DFT results

DFT (PBEsol) run on AlGaP2 (space group C2/m), at 2 GPa finished: lowest optical phonon at the zone centre (negative if imaginary) = 67.51 cm⁻¹
hybrid DFT (HSE06) run on YZn2Al2 (space group I4/mmm) (remark: without LO-TO splitting) finished: highest zone-center phonon = 292 cm-1
DFT (PBEsol) run on CuAgCoTi (space group P4mm), at 8 GPa finished: volume = 12.9 Å³/atom
PET-OMat-S (machine-learned potential) run on InAg2NaCl6 (space group R3) finished: formation energy = -1.15 eV/atom
DFT (PBEsol) run on Y2TeSeF2 (space group C2/m), -0.5% biaxial strain in the (010) plane (remark: doubtful) finished: mean electronic relative permittivity = 6.999, long-wavelength refractive index (mean over directions) = 2.646
hybrid DFT (HSE06) run on Sn5MgTe6 (space group C2/m) (remark: doubtful: it includes the strain energy of another functional's geometry) finished: formation energy = -0.38 eV/atom
DFT (r2SCAN) run on Fe6AlGaSi4 (space group I4/mmm), -1.5% uniaxial strain along [001] (remark: without LO-TO splitting) finished: highest zone-center phonon = 468 cm-1
PET-OMat-S (machine-learned potential) run on BiNa2Cs (space group Fm-3m) finished: formation energy = -0.32 eV/atom
hybrid DFT (HSE06) run on CdNaRbTe2 (space group I-4m2) finished: formation energy = -0.92 eV/atom
DFT (PBEsol) run on Cr3Si-type SnMo3, -0.8% biaxial strain in the (110) plane finished: computed band gap = 0.00 eV
hybrid DFT (HSE06) run on cubic Laves phase Cr2Nb finished: volume = 13.5 Å³/atom [lab value: volume 14.13 Å³/atom (diffraction)]
PET-OMAD-S (machine-learned potential) run on AuScGe (space group F-43m), -0.8% uniaxial strain along [111] finished: energy relative to the unstrained cell = 0.609 meV/atom, uniaxial stress, positive in tension = -1.205 GPa
hybrid DFT (HSE06) run on Hf2W3CN4 (space group P3m1) finished: computed band gap = 0.00 eV
DFT (PBEsol) run on ZnBa2TeO6 (space group Fm-3m) finished: highest zone-centre vibration of the computed cell = 679.7 cm⁻¹
HSE12s run on B3 BeTe, +1.2% biaxial strain in the (110) plane finished: computed band gap = 2.62 eV [lab value: unstrained BeTe (F-43m): band gap 2.8 eV (indirect)]
r2SCAN-L run on AlV (space group Cmmm) finished: volume = 14.0 Å³/atom